diamond (carbon) by vdW-DF-cx (remark: without LO-TO splitting) -> top zone-centre optical mode 1299 cm-1; vs observed: highest zone-centre phonon = 1332.3 cm⁻¹ (diamond, Raman)
BaV2O6·H2O (P212121) by vdW-DF-cx -> polycrystalline shear modulus G 18.0 GPa, E (polycrystalline average) 45.8 GPa, orientation-averaged Poisson's ratio 0.274, elastic stiffness c11 62.2 GPa, elastic stiffness c12 30.0 GPa, elastic stiffness c13 22.8 GPa
Ba3NiSb2O9 (P63mc), using r2SCAN+D4 cell and atomic positions by PBEsol+U (remark: on the structure from r²SCAN+D4) -> ε_inf 4.77
baryte (barium sulphate) by RPBE -> unit-cell edge length a 9.143 Å, cell length b 5.692 Å, c 7.398 Å; vs observed: a = 8.881 Å (synchrotron powder XRD, on the paper's own axes)
NaCl-type ytterbium(III) phosphide by B3LYP -> ΔHf -1.3 eV per atom
body-centered tetragonal indium metal by vdW-DF-cx -> elastic stiffness c33 50.9 GPa, elastic stiffness c44 6.9 GPa, elastic stiffness c66 6.5 GPa; vs observed: C33 = 44.4 GPa (single crystal, 293 K), C44 = 6.52 GPa (tetragonal, single crystal), C66 = 12.2 GPa (single crystal, 293 K)
body-centered cubic elemental potassium by optB86b-vdW -> bulk modulus B 4 GPa; vs observed: bulk modulus = 3.1 GPa (293 K)
B1 ytterbium monoarsenide by HSEsol -> unit-cell edge length a 5.729 Å; vs observed: a = 5.698 Å (NaCl type)
NaCl-type caesium fluoride by PBE0 -> elastic stiffness c33 40.8 GPa, elastic stiffness c44 8.1 GPa, elastic stiffness c66 8.1 GPa; vs observed: C44 = 7.03 GPa (NaCl structure, single crystal, 298 K, adiabatic, ultrasonic)
Li2GeO3 (Cmc21) by HSEsol (remark: the highest of several in any direction) -> long-wavelength LO phonon frequency ωLO 927 cm-1
dysprosium orthovanadate (I41/amd) by DFT-PBEsol -> ΔHf -3.1 eV per atom
D019 YAl3 (P63/mmc) by DFT-r2SCAN -> unit-cell edge length a 6.319 Å, c 4.543 Å; vs observed: a = 6.276, c = 4.582 Å (Ni3Sn type, single crystal, X-ray diffraction)